crystal & space group & case & theory & result & experiment \\
\hline
Mn$_3$Cu$_3$GeAs$_2$ & P-62m & - & r2SCAN meta-GGA & ρ 7.19 g/cm³; cohesive energy per atom 3.64 eV per atom; electronic density of states at the Fermi level N(E$_F$) 0.233 per eV per atom & - \\
dolomite-type BaTi(BO3)2 & R-3 & start: r²SCAN & G₀W₀@r2SCAN & lowest direct QP gap from one-shot GW starting from r2SCAN 4.97 eV; energy difference between the lowest direct and fundamental quasiparticle gaps (G₀W₀, r²SCAN starting point) 0.00 eV & - \\
Ag$_5$AsS$_4$ & Cmc2$_1$ & - & DFT (PBE) & formation enthalpy -0.08 eV per atom & - \\
RbNbN$_2$ & I-42d & - & DFT (PBE) & ρ 4.27 g/cm³; E$_{compound}$ − E$_{competing}$ phases -163 meV per atom; cohesive energy per atom 5.38 eV per atom & - \\
TlCu7Se4 & Cm & - & r2SCAN meta-GGA & ρ 7.51 g/cm³; E$_{compound}$ − E$_{competing}$ phases 32 meV per atom; cohesive energy per atom 3.47 eV per atom & TlCu7Se4 (crookesite, I-4): density = 6.9 g/cm³ \\
Rb$_2$Mn$_3$Se$_4$ & Ibam & - & r2SCAN meta-GGA & net spin moment 0.00 μB per atom & - \\
LiFeF$_4$ & I4$_1$md & - & r2SCAN+rVV10 & maximum on-site magnetic moment 3.95 μ_B; net magnetization 0.00 T; energy of the lowest non-ferromagnetic order relative to the ferromagnetic state -67 meV per magnetic atom & - \\
LiReN$_2$ & R3m & - & r2SCAN meta-GGA & V/N 9.2 Å³ per atom & - \\
Gd2Pt5S8 & P-4m2 & - & r2SCAN meta-GGA & ρ 8.79 g/cm³; E$_{compound}$ − E$_{competing}$ phases 55 meV per atom; cohesive energy per atom 5.10 eV per atom & - \\
LiSiBO$_4$ & I-4 & - & HSE06 hybrid DFT & V/N 9.4 Å³ per atom & volume = 9.29 Å³/atom (diffraction) \\
ThTe & P-6m2 & - & DFT (PBE) & ρ 9.45 g/cm³; E$_{compound}$ − E$_{competing}$ phases 43 meV per atom; cohesive energy per atom 5.40 eV per atom; electronic density of states at the Fermi level N(E$_F$) 0.57 per eV per atom & ThTe (CsCl type, Pm-3m): density = 10.61 g/cm³ (X-ray density) \\
La3SmAl2 & Pmc21 & - & DFT (PBEsol) & ρ 6.07 g/cm³; electronic density of states at the Fermi level N(E$_F$) 0.97 per eV per atom & - \\
KRh$_2$Ge$_2$ & I4/mmm & - & r2SCAN meta-GGA & V/N 20.4 Å³ per atom & - \\
Sr$_2$ZrGeO$_6$ & P4/mbm & - & HSE06 hybrid DFT & computed smallest direct band-gap energy E$_g$,dir 3.99 eV & - \\
chalcopyrite MnGeAs$_2$ & - & - & r2SCAN linear response, Monte Carlo & antiferromagnetic ordering temperature T_N from linear-response exchange parameters 211 K & - \\
Ba$_6$ZnN$_3$ & P6$_3$/m & - & r2SCAN meta-GGA & formation enthalpy -0.48 eV per atom & - \\
YZn$_2$ & P6/mmm & - & r2SCAN meta-GGA & ρ 6.09 g/cm³; cohesive energy per atom 2.80 eV per atom; electronic density of states at the Fermi level N(E$_F$) 0.55 per eV per atom & - \\
Li$_2$MgH$_4$ & Pbam & - & r2SCAN meta-GGA & computed VBM–CBM gap 4.15 eV & - \\
Li$_2$V$_3$O$_7$ & P1 & - & HSE06 hybrid DFT & maximum on-site magnetic moment 0.75 μ_B; net magnetization 0.00 T; energy of the lowest non-ferromagnetic order relative to the ferromagnetic state -3 meV per magnetic atom & - \\
NaMnO$_2$ & I4$_1$/a & - & r2SCAN meta-GGA & V/N 10.5 Å³ per atom & NaMnO2 (C2/m): volume = 10.70 Å³/atom (diffraction) \\
Ti$_3$Fe$_2$RuGe$_3$ & Amm2 & - & r2SCAN meta-GGA & net spin moment 0.00 μB per atom & - \\
Cs$_2$LiPtCl$_6$ & P4/mmm & - & r2SCAN+rVV10 & ρ 4.34 g/cm³; E$_{compound}$ − E$_{competing}$ phases 45 meV per atom; cohesive energy per atom 3.41 eV per atom & - \\
Li$_3$MnFe$_2$O$_6$ & C2/m & - & r2SCAN+U & maximum on-site magnetic moment 3.93 μ_B; net magnetization 0.00 T; energy of the lowest non-ferromagnetic order relative to the ferromagnetic state -45 meV per magnetic atom & - \\
Ta$_2$WTe & P4/nmm & - & DFT (PBE) & V/N 20.7 Å³ per atom & - \\